Calculated properties

* LiAgMgSiSe3Te (P1, #1): HSE calculated smallest direct gap 2.312 eV
* SrAl4S7 (C2/c, #15): DFT-LDA calculated smallest direct gap 2.523 eV
* LiCuGa2Se4 (I-4, #82), uniaxial [110] strain of -0.75%: TASK calculated smallest direct gap 1.921 eV
* silver thiophosphate (Pmn21, #31): DFT-LDA calculated smallest direct gap 0.916 eV; vs measured: band gap = 2.43 eV (powder, diffuse reflectance)
* B3 zinc oxide: DD-RSH-CAM calculated smallest direct gap 3.760 eV; vs measured: band gap = 3.27 eV (zinc blende)
* Na3H2At (I4/mmm, #139): HISS+SOC calculated smallest direct gap 4.346 eV
* MgCd4S3Te2 (R3m, #160): HSE calculated smallest direct gap 0.989 eV, harmonic average of the effective mass of holes over crystal directions 0.360 m₀
* Zn5Hg3S8 (P3m1, #156), same cell size and shape as Cd5Hg3S8: HSE calculated smallest direct gap 1.138 eV
* HfZrO4 (Pc), +1% biaxial strain in the (001) plane: SCAN calculated smallest direct gap 4.619 eV
* SrCu2S2 (I4/mmm, #139): HSE calculated smallest direct gap 2.208 eV
* SnGeSb2S5 (R3m, #160): HSE calculated smallest direct gap 0.214 eV
* orthorhombic bismuth sulfide, uniaxial [001] strain of -0.8%: DD-RSH-CAM+SOC calculated smallest direct gap 1.450 eV; vs measured: Bi2S3 (Pnma): smallest direct gap = 1.7 eV (electrodeposited film)
* Cs2LiTlCl6 (Fm-3m, #225): PBEsol+D3(BJ) calculated smallest direct gap 1.516 eV
* Hf2S3Se (Pm, #6): r2SCAN+rVV10 calculated smallest direct gap 1.309 eV
* Mg2STe (R3m, #160): GW (G₀W₀@r2SCAN) calculated smallest direct gap 3.093 eV
* MgCd2Zn2Se5 (R3m): r2SCAN0 calculated smallest direct gap 2.942 eV